MACE-MPA-0 (machine-learned potential) run on zinc-blende AlAs (space group F-43m), -3% biaxial strain in the (001) plane finished: strain energy = 13.18 meV per atom, half-trace of the in-plane stress tensor (compression negative) = -3.015 GPa
GGA-PBEsol run on VB2 (space group P6/mmm), on the lattice of NbB2 finished: computed band gap = 0.00 eV; vs expt.: unstrained VB2 (P6/mmm): band gap = 0 eV (a metal, no gap)